First-principles data

[MACE-MPA-0 (a learned potential that was trained on PBE), at its own relaxed structure and not DFT's] Th7Rh3 (space group P6_3mc): energy of formation = -0.59 eV/atom; vs experiment: formation enthalpy -757.3 kJ/mol, or -0.7849 eV/atom (hexagonal, 298 K)
[revTPSS] Cu3Au-type ScPt3: volume = 15.5 Å³/atom; vs experiment: volume 15.50 Å³/atom (diffraction)
[revPBE] spinel Na2MoO4: volume = 14.7 Å³/atom; vs experiment: volume 13.50 Å³/atom (298 K, diffraction)
[BLYP] goslarite (ZnSO4·7H2O): volume = 9.7 Å³/atom
[r²SCAN] B27 FeB: isotropic shear modulus = 166 GPa, isotropic Young's modulus = 403 GPa, isotropic Poisson's ratio = 0.217, elastic constant C11 = 362 GPa, elastic constant C33 = 460 GPa, elastic constant C66 = 195 GPa; vs experiment: Young's modulus 350 GPa, Poisson's ratio 0.15
[GGA-PBE] orthorhombic SnSe (space group Pnma): elastic constant C33 = 28.3 GPa, elastic constant C44 = 28.2 GPa, elastic constant C66 = 11.5 GPa
[revPBE+D3] eulytine (Bi4Si3O12): isotropic shear modulus = 53.4 GPa, isotropic Young's modulus = 127 GPa, isotropic Poisson's ratio = 0.186, elastic constant C11 = 146 GPa, elastic constant C12 = 27.8 GPa, elastic constant C13 = 27.8 GPa
[revPBE+D3] Cu3N (space group Pm-3m): energy of formation = 0.54 eV/atom; vs experiment: formation enthalpy 17.8 kcal/mol (298 K)
[r²SCAN] huntite-type YAl3(BO3)4: lattice constant a = 9.286 Å, lattice constant c = 7.224 Å; vs experiment: a = 9.295, c = 7.243 Å (huntite type, single crystal, X-ray diffraction)
[r2SCAN+D4] Mn3Si (space group Fm-3m): net moment = 0.25 μB/atom
[vdW-DF-cx] hexagonal Mn5Si3 (space group P6_3/mcm): net moment = 0.15 μB/atom
[LDA] scheelite-type LiGdF4: spin moment of Gd = 6.79 μB